Dy2HgNi2 [#65] by r2SCAN meta-GGA (remark: 4f moments left out) -> net magnetic moment 0.0 μB/atom
Ti3P-type SiTa3 by r2SCAN meta-GGA -> share of the equilibrium shape on {001} 3.7 %
Ga2O9V4 [#165] by r2SCAN meta-GGA -> largest atomic moment 1.49 μB, magnetisation 0.00 T, lead of parallel spins over the best other order -15 meV per magnetic atom
cubic boron arsenide by r2SCAN meta-GGA -> shear modulus 137 GPa, Young's modulus 310 GPa; vs expt.: shear modulus = 128 GPa (cubic), Young's modulus = 388 GPa (cubic, single crystal)
rock-salt scandium monoselenide [#225] by DFT (PBEsol) -> volume 20 Å³/atom; vs expt.: volume = 20.09 Å³/atom (diffraction)
RuV2 [#139] by r2SCAN meta-GGA -> formation energy -0.4 eV/atom
Ba2Nb2O7 [C2/m] by G0W0@r²SCAN (with r²SCAN's spin-orbit coupling added) -> computed least direct gap by G0W0 with spin-orbit coupling 6.40 eV, computed excess of the least direct gap over the band gap by G0W0 with spin-orbit coupling 0.00 eV
Au2CaSi [#63] by r2SCAN meta-GGA -> shear modulus 25 GPa, Young's modulus 68 GPa
Cd7Hg8RhSe8Te8 [#1] by r²SCAN+rVV10 -> formation energy -0.3 eV/atom
AlCdSbTe [#31] by r²SCAN+rVV10 -> formation energy -0.4 eV/atom
Y3AlS6 [Cmc21] by HSE06 hybrid DFT -> computed band gap 3.2 eV
Ni6WZn [#65] by r2SCAN meta-GGA -> density 11.03 g/cm³, energy above competing phases 68 meV/atom, cohesive energy 4.73 eV/atom, states at Fermi level 0.83 per eV per atom